DFT results

Q: What does r2SCAN+D4 give for ScOs2 [P63/mmc]?
A: The volume per atom is 16 Å³/atom.

Task: estimate the r2SCAN+D4 result for cubic copper nitride.
Answer: volume per atom 13 Å³/atom
When it is measured, the volume is 13.87 Å³/atom (diffraction).